DFT results

formula & space group & case & method & remark & result & measured \\
\hline
ScGa2AlN4 & Cmmm & - & PET-OMAD-S (machine-learned potential) & - & shear modulus (VRH average) 138.5 GPa; isotropic Young's modulus in the Voigt–Reuss–Hill (VRH) scheme 342.9 GPa; ν_VRH 0.238; v_L (polycrystal) 8.348 km s⁻¹; transverse sound velocity v_t of the polycrystalline aggregate 4.895 km s⁻¹; θ_D from elastic constants 760.1 K & - \\
WC-type niobium(III) nitride & P-6m2, hexagonal & - & RPBE & - & V/N 11.1 Å^3/atom & volume 10.44 Å³/atom (diffraction) \\
Cu2 Ta1 Ti1 & P-6m2, hexagonal & - & SevenNet-0 (machine-learned potential) & without LO-TO splitting & ω_max(Γ) 216 cm⁻¹ & - \\
boron nitride & F-43m, cubic & +1% biaxial strain in the (001) plane & GGA-PBEsol & - & v_L (polycrystal) 15.84 km s⁻¹; transverse sound velocity v_t of the polycrystalline aggregate 10.45 km s⁻¹; θ_D from elastic constants 1878 K & unstrained BN (cubic, F-43m): longitudinal speed of sound 16365 m/s (polycrystal, sintered single-phase compact); unstrained BN (zincblende, F-43m): transverse speed of sound 10780 m/s (orientational average, from measured elastic moduli), Debye temperature 1700 K \\
Ge2 Rh2 Sr1 & I4/mmm, tetragonal & - & GGA-PBEsol & - & electronic DOS in a window of about ±0.2 eV centered on the Fermi energy 0.306 states/eV per atom; shear modulus (VRH average) 62.22 GPa; isotropic Young's modulus in the Voigt–Reuss–Hill (VRH) scheme 154.1 GPa; second-order elastic constant C11 195.4 GPa; second-order elastic constant C12 82.00 GPa; second-order elastic constant C13 59.80 GPa & - \\
zincblende cadmium(II) telluride & - & +1.5% uniaxial strain along [001] & Stillinger-Weber (force field) & - & elastic strain energy 0.778 meV/atom; uniaxial stress (+ tensile, − compressive) 0.486 GPa & - \\
C2 Ge1 Si1 & P-4m2, tetragonal & - & GGA-PBEsol & - & wavenumber of the lowest-lying optical phonon at the Brillouin zone centre (negative if imaginary) 282.2 cm⁻¹; mean phonon thermal conductivity κ_ph at a temperature of 300 K 221.3 W/mK; lattice contribution to the thermal conductivity normal to the c axis at room temperature 240.2 W/mK; κ_ph ∥ c at room temperature 183.5 W/mK; directionally averaged lattice thermal conductivity at room temperature without isotope scattering 340.6 W/mK & - \\
InAl & Fd-3m & - & r²SCAN & - & electronic DOS in a window of about ±0.2 eV centered on the Fermi energy 0.447 states/eV per atom & - \\
galena (lead monosulfide) & Fm-3m, cubic & - & GGA-PBEsol & - & calculated bandgap 0.20 eV & band gap 0.41 eV (direct) \\
B2 PdCu & - & at 20 GPa & r²SCAN & - & V/N 12.1 Å^3/atom & PdCu (Pm-3m) at ambient pressure: volume 13.34 Å³/atom (diffraction) \\
argutite (germanium(IV) oxide) & - & at 3 GPa & GGA-PBEsol & - & V/N 9.3 Å^3/atom & GeO2 (P42/mnm) at ambient pressure: volume 9.20 Å³/atom (diffraction) \\
wurtzite zinc monoxide & - & - & GGA-PBE & - & calculated bandgap 0.72 eV & band gap 3.37 eV (wurtzite, bulk) \\
yttrium dicarbide & P6/mmm, hexagonal & - & PET-OMat-S (machine-learned potential) & - & V/N 10.1 Å^3/atom & YC2 (I4/mmm): volume 13.95 Å³/atom (diffraction) \\
CuAu-ordered InGaP2 & - & - & rev-vdW-DF2 & - & V/N 23.2 Å^3/atom & - \\
C1 Hf1 N1 Nb1 & P3m1, trigonal & - & GGA-PBEsol & - & mass density 10.99 g/cm³; mean NN distance 2.221 Å; lattice parameter a 3.103 Å; lattice constant c 5.389 Å; average distance from the Hf site to its 6 nearest neighbors 2.264 Å & - \\
Mg1 Zn1 & Pmma, orthorhombic & - & r²SCAN & - & V/N 17.2 Å^3/atom & - \\